1. GeBi2Se4 (I-4m2): DFT-PBEsol V/N 27 Å3/atom
2. Ni4PdCo3 (Pmm2): PET-OMat-S (machine-learned potential) V/N 11 Å3/atom
3. GaSc3Mg2O8 (R-3m): SevenNet-0 (machine-learned potential) V/N 12 Å3/atom
4. C12H6N2O2S2 (P21/c), P = 6 GPa: rVV10 V/N 9 Å3/atom [measured: C12H6N2O2S2 (P21/c) at ambient pressure: volume 11.47 Å³/atom (171 K, diffraction)]
5. PdCuN2 (I-42d): DFT-r2SCAN V/N 12 Å3/atom
6. CuCoRu2Ta4 (Amm2): PET-OMat-S (machine-learned potential) V/N 15 Å3/atom
7. Ni7Cu5 (P3m1): PET-OMat-S (machine-learned potential) V/N 11 Å3/atom
8. Hg3MgSe3Te (P3m1): PET-OMAD-S+D3(BJ) (machine-learned potential) V/N 29 Å3/atom
9. InNi2La2 (P4/mbm), (100) biaxial strain, ε = +3.6%: MACE-MPA-0 (machine-learned potential) V/N 24 Å3/atom
10. In5IrHf (P4/mmm): HISS V/N 21 Å3/atom
11. Bi4In2CuNi (P3m1): DFT-PBEsol V/N 25 Å3/atom
12. RuTi3 (Fm-3m): AM05 V/N 15 Å3/atom